Within PBE, Y5Pd2Bi (space group I4/mcm) is found to have a volume of 26 Å³ per atom.
Within PBE, AlZrTaC3 (space group C2/m) is found to have a volume of 11 Å³ per atom.
Within PBE, GePt3S4 (space group Pmmm) is found to have a volume of 20 Å³ per atom.
Ni2 O3 Pb1 (space group Cmmm, no. 65) (at p = 2 GPa) was studied in LDA (remark: doubtful), where its volume equals 13 Å³ per atom.
C3 Si2 Ta1 (space group P3m1, no. 156) was studied in PBE, where its volume equals 12 Å³ per atom.
Measurements on TaN (P-6m2) at ambient pressure find a volume of 10.78 Å³/atom (diffraction). Within PET-OMat-S (machine-learned potential), θ-TaN (space group P-6m2) (at 9 GPa) is found to have a volume of 11 Å³ per atom.
Within PBE, Ba4Hf3ZrO10S2 (space group P4mm) (+1% biaxial strain in the (001) plane) is found to have a volume of 17 Å³ per atom.
Within PBEsol, Te3 Ti2 (space group P-31c, no. 163) (uniaxial strain ∥ [0001]: -0.8%) is found to have a volume of 24 Å³ per atom.